Simulation summary

DFT-r2SCAN predicts that Al2EuH8 (space group C2/m, #12) has a cell volume per atom of 12 Å^3/atom.
DFT-r2SCAN predicts that BaGe2Mg2Rh4 (space group P4/mmm, #123) has a cell volume per atom of 18 Å^3/atom.
r2SCAN+rVV10 gives SmI3 (space group R-3) a cell volume per atom of 44 Å^3/atom.
DFT-HSE06 gives CuLi2Sb (space group F-43m, #216) a cell volume per atom of 16 Å^3/atom.
r2SCAN+U gives AlBi2FeO6 (space group R3, #146) a cell volume per atom of 12 Å^3/atom.
DFT-PBE predicts that sodium antimony disulfide (space group P2_1/c, #14) has a cell volume per atom of 26 Å^3/atom. In experiments on NaSbS2 (P-1), the volume is 23.95 Å³/atom (diffraction).
r2SCAN+rVV10 gives As3NaZn4 (space group R-3m, #166) a cell volume per atom of 20 Å^3/atom. Measurements on it find a volume of 20.61 Å³/atom (200 K, diffraction).
DFT-r2SCAN predicts that Ni2CoTeO6 (space group R3) has a cell volume per atom of 10 Å^3/atom.